When the (112̄0) face of Al₃PAs₂ (No. 156) (9.9 Å thick layer) is calculated with r²SCAN+D3(BJ), the calculated direct gap Eg,dir is 1.317 eV.
We ran PBE0@PBE on thallium(I) chloride (No. 225) and found that its calculated direct gap Eg,dir is 4.033 eV. Experiment gives TlCl (Pm-3m) a smallest direct gap of 3.42 eV.
When an atomically thin sheet of 2H-tungsten disulfide (1 monolayer) is calculated with HSE06, the calculated direct gap Eg,dir is 2.365 eV. Measurements on bulk WS2 (P63/mmc) find a smallest direct gap of 2.0 eV (300 K, A exciton transition energy, exciton binding not added).
When the (001) face of orthorhombic perovskite scandium aluminate (5.0 Å thick layer) is calculated with MS2, the calculated direct gap Eg,dir is 3.471 eV.
We ran LDA on a sheet of SnGeSb4Se4Te4 (Cm) (1 layer) (remark: doubtful: the gap is so narrow that the bands may be crossed or inverted) and found that its calculated direct gap Eg,dir is 0.252 eV.
When NaCO2 (P21/c) is calculated with HSE06, the calculated direct gap Eg,dir is 5.146 eV.
When an atomically thin sheet of WSeTe (No. 186) (1 monolayer) is calculated with LDA, the calculated direct gap Eg,dir is 1.494 eV.
When the (010) face of GaAl₃N₄ (No. 8) (6.3 Å thick layer) is calculated with PBE, the calculated direct gap Eg,dir is 2.623 eV. In the lab, Al0.75Ga0.25N (alloy, wurtzite, P63mc) shows a band gap of 5.25 eV (film, 300 K, deep-UV photoluminescence).
We ran PBE on the (11-20) surface of wurtzite InSb (P63mc) (9.4 Å film) and found that its calculated direct gap Eg,dir is 0.940 eV. As measured, bulk InSb (sphalerite, F-43m) has a band gap of 0.18 eV (at Γ).
When an atomically thin sheet of tin monoxide (No. 31) (1 monolayer) is calculated with r²SCAN+rVV10, the calculated direct gap Eg,dir is 3.151 eV. When bulk SnO (P4/nmm) is measured, the smallest direct gap is 2.27 eV.
We ran LDA on the (110) face of thortveitite-type indium germanate (No. 12) (10.6 Å thick layer) and found that its calculated direct gap Eg,dir is 1.468 eV. Experimentally, bulk In2Ge2O7 (C2/m) has a band gap of 4.43 eV.
When the (112̄0) face of K₄BePAs (No. 160) (8.5 Å thick layer) is calculated with HSE06, the calculated direct gap Eg,dir is 0.712 eV.
We ran PBEsol on the (010) face of SnGeSi (No. 8) (4.2 Å layer with hydrogen surface passivation) and found that its calculated direct gap Eg,dir is 2.037 eV.
We ran PBEsol+D3(BJ) on the (11-20) surface of K4ZnAs2 (R-3m) (5.7 Å film) and found that its calculated direct gap Eg,dir is 0.947 eV.
We ran PBEsol on the (101̄0) face of MgZn₅O₆ (No. 157) (14.6 Å thick layer) and found that its calculated direct gap Eg,dir is 1.395 eV.
When indium monosulfide (No. 194) is calculated with r²SCAN+D4, the calculated direct gap Eg,dir is 1.226 eV. In the lab, InS (β, orthorhombic) shows a smallest direct gap of 2.58 eV.
We ran HSE06@PBE on the (001) face of clinoenstatite-type magnesium metagermanate (7.7 Å thick layer) and found that its calculated direct gap Eg,dir is 3.558 eV. When bulk MgGeO3 (Pbca) is measured, the optical gap is 5.68 eV (polycrystal, 295 K, diffuse reflectance).
We ran HSE06 on an atomically thin sheet of BiSb₃Se₂Te₄ (No. 8) (thickness of 2 layers) and found that its calculated direct gap Eg,dir is 0.721 eV.
When an atomically thin sheet of Sc₂Ge₂S₅ (No. 164) (1 monolayer) is calculated with LDA, the calculated direct gap Eg,dir is 0.987 eV.
We ran HSE06 on an atomically thin sheet of W₃S₄Se₂ (No. 8) (thickness of 2 layers) and found that its calculated direct gap Eg,dir is 1.714 eV.
We ran HSE06@PBE on the (010) surface of GaAlAsSb (Cm) (8.4 Å film) and found that its calculated direct gap Eg,dir is 1.751 eV.
When the (100) surface of Cu2GaBSe4 (I-4) (10.8 Å film) is calculated with PBEsol, the calculated direct gap Eg,dir is 0.448 eV.
When an atomically thin sheet of alpha-bismuth(III) selenide (thickness of 3 layers) is calculated with HSE06@PBE, the calculated direct gap Eg,dir is 0.870 eV. In experiments on Bi2Se3 (tetradymite-type layered, R-3m), the optical gap is 0.63 eV (few layers, film, 3 layers, optical absorption).
When InGaSe₂ (No. 160) is calculated with PBE0@PBE, the calculated direct gap Eg,dir is 1.597 eV.